Calculated properties

compound  symmetry  system  functional  remark  result  experimental value
ZrTiSSe3  Pm  +1.5% strain along the [001] axis, no transverse cell relaxation  HSE12s  -  calculated smallest direct gap 0.853 eV  -
Sc4N2Te3  Pnma  -  r2SCAN+rVV10  -  calculated smallest direct gap 1.326 eV  -
SrCu2GeO4  P3221  -  HSE06 hybrid DFT  -  calculated smallest direct gap 2.210 eV; median ħω of optical transitions 8.433 eV  -
Zr3Pt2S7Se3  P3m1  -  r2SCAN0  -  calculated smallest direct gap 2.314 eV  -
Ca3Y3As2PS3  Cm  -  ωB97X  -  calculated smallest direct gap 6.208 eV  -
C9H11ClN2O  P-1  at 2 GPa  HISS  -  calculated smallest direct gap 3.829 eV  -
CB4Cl6O  R3m  at 1 GPa  DD-r2SCANH  -  calculated smallest direct gap 7.290 eV  -
CdMgSe2  P3m1  shear strain of +3.6% between the [11-20] and [1-100] directions  HSE06@PBE  -  calculated smallest direct gap 2.008 eV  -
triclinic Ag2Mo2O7  -  -1% biaxial strain parallel to (100)  r2SCAN-L  -  calculated smallest direct gap 2.169 eV  unstrained Ag2Mo2O7 (P-1): smallest direct gap 2.71 eV (diffuse reflectance)
Cs2UO4  Cmmm  +3% strain along the [100] axis, no transverse cell relaxation  DD-r2SCANH  -  calculated smallest direct gap 5.952 eV  -
Cd2InVAs4  I-4  (001) in-plane biaxial strain of +1.5%, no out-of-plane cell relaxation  HSE03  doubtful: the k-points may have missed a band edge, or a crossing of bands  calculated smallest direct gap 0.807 eV  -
Li2AgAsSeS3  Cm  +2.4% biaxial strain in the (100) plane, other dimensions held  DFT (PBEsol)  -  calculated smallest direct gap 1.289 eV  -
Hf2Pt2S3Se5  P3m1  ε_[1-100] = +2%, uniaxial  GLLB-SC  -  calculated smallest direct gap 1.399 eV  -
C5H5Cl3Zr  P21/m  external pressure of 1.5 GPa  r2SCAN+D3(BJ)  -  calculated smallest direct gap 3.676 eV  -
GaAl3BP5  R3m  +1% biaxial strain in the (10-10) plane  evGW0@r2SCAN  -  calculated smallest direct gap 2.008 eV  -
Cu2HgTiS4  I-42m  +2.25% strain along the [100] axis, no transverse cell relaxation  PBE0  -  calculated smallest direct gap 2.136 eV  -
C2HgN2Se2  C2/m  external pressure of 2 GPa  B1WC  -  calculated smallest direct gap 2.996 eV  -
ZnS  P63mc  +2% biaxial strain parallel to (0001)  HSE06@PBE  -  calculated smallest direct gap 3.058 eV  unstrained ZnS (zincblende, F-43m): band gap 3.66 eV (300 K)
BrI  Cmcm  -1% biaxial strain parallel to (001)  revPBE0  -  calculated smallest direct gap 3.243 eV  -
In2GaN3  P-4m2  -  HSE06 hybrid DFT  -  calculated smallest direct gap 1.024 eV  -
Pb4Zn2S3Te3  P3m1  external pressure of 3 GPa  r2SCANh  -  calculated smallest direct gap 1.377 eV  -
KNaCdSnS4  I-4  +1.5% shear strain between [100] and [001]  HSE06 hybrid DFT  -  calculated smallest direct gap 3.104 eV; direction-averaged hole mass m_h (harmonic mean) 0.975 m0; energy relative to the unstrained structure -0.517 meV per atom; shear stress τ 0.223 GPa  -
GaAl5As6  Pmm2  +2.4% biaxial strain parallel to (001)  GW (G0W0 from PBE)  -  calculated smallest direct gap 1.613 eV  -
Ag2AsPO6  C2/m  -  HSE06 hybrid DFT  -  calculated smallest direct gap 3.039 eV  -